## cubic La3AlC (Pm-3m), (001) in-plane biaxial strain of -3%
PET-MAD-S 1.6 (machine-learned potential) results
average volume per atom: 26.5 Å³/atom

## fcc copper
GGA-PBE results
DOS near E_F (about ±0.2 eV): 0.309 states/eV per atom
⟨v_F⟩: 10.76 10⁵ m/s

## trigonal GaAl5P6 (P3m1)
PBE+D3(BJ) results
remark: doubtful: it includes the strain energy of another functional's geometry
formation enthalpy: -0.55 eV per atom

## LaSbTi2O6 (R3)
PET-OMat-S (machine-learned potential) results
remark: without LO-TO splitting
highest-frequency Γ mode without LO–TO splitting: 560 cm⁻¹

## monoclinic Sr2InSbN4 (C2/m)
GLLB-SC results
theoretical E_g (direct): 1.689 eV

## GeBiSbS4, two-dimensional (2D) nanosheet, ε_biax = +2% in plane
HSE06@PBE results
remark: doubtful
E_vac − E_VBM: 6.10 eV

## monoclinic H4SnN2F2 (C2/m)
HSE06@PBE results
theoretical band gap: 4.58 eV

## rhombohedral AgScPBr (R3m)
GGA-PBE results
ρ_calc: 4.507 g/cm^3
average nearest-neighbour interatomic distance: 2.619 Å
cell length a: 4.015 Å
unit-cell parameter c: 20.88 Å
mean distance between the silver site and the 6 closest atoms: 2.798 Å

## Ge2SiP3, sheet, +4.5% biaxial strain in its plane
GGA-PBE results
theoretical band gap: 1.18 eV

## monoclinic Si2Ge2SSe7 (Cm)
vdW-DF-cx results
formation enthalpy: -0.35 eV per atom

## 2H-tungsten telluride
DFT-LDA results
G_VRH: 40.93 GPa
Hill Young's modulus E_H: 96.71 GPa
C11: 146.2 GPa
C12: 26.30 GPa
C13: 19.06 GPa
experiment: WTe2 (Pmn21): Young's modulus = 149.1 GPa (monolayer)

## orthorhombic RuCS (Pmn2_1), (100) in-plane biaxial strain of -3.6%
GGA-PBEsol results
DOS near E_F (about ±0.2 eV): 0.306 states/eV per atom

## WMo2VS8 (Pmm2)
GGA-PBEsol results
remark: doubtful: it includes the strain energy of another functional's geometry
formation enthalpy: -0.96 eV per atom

## rhombohedral Ti2CN (R-3m)
CHGNet 0.3.0 (machine-learned potential) results
average volume per atom: 9.9 Å³/atom

## monoclinic LiPd2FeO4 (C2/m), (010) in-plane biaxial strain of +2%
PET-OMat-S (machine-learned potential) results
average volume per atom: 11.6 Å³/atom

## tetragonal KNi2Se2 (I4/mmm), (001) in-plane biaxial strain of +2.4%
LAK results
theoretical band gap: 0.00 eV
experiment: unstrained KNi2Se2 (I4/mmm): band gap = 0 eV (metallic, no gap)

## hexagonal NbSSe (P-6m2), ε_[0001] = -1.5%, uniaxial
DFT-LDA results
theoretical band gap: 0.00 eV

## rhombohedral InGaTe2 (R-3m)
DFT-LDA results
average volume per atom: 26.4 Å³/atom

## Ca7La (P-6m2), -1% biaxial strain in the (0001) plane
LDA+SOC results
DOS near E_F (about ±0.2 eV): 1.587 states/eV per atom

## rhombohedral Ge5Si2C3 (R3m)
PET-OMat-S (machine-learned potential) results
C44: 53.33 GPa

## PtNiCu6 (P4/mmm), +3% biaxial strain in the (001) plane
GGA-PBEsol results
DOS near E_F (about ±0.2 eV): 0.463 states/eV per atom
E_strained − E_unstrained: 3.368 meV atom⁻¹
average in-plane stress (tensile positive): 1.669 GPa

## monoclinic InGa5N6 (Cm)
PBE0@PBE results
theoretical band gap: 3.10 eV

## CrB-type HfAl, at 20 GPa
r²SCAN results
theoretical band gap: 0.00 eV

## RhCo2 (C2/m)
GGA-PBEsol results
formation enthalpy: 0.08 eV per atom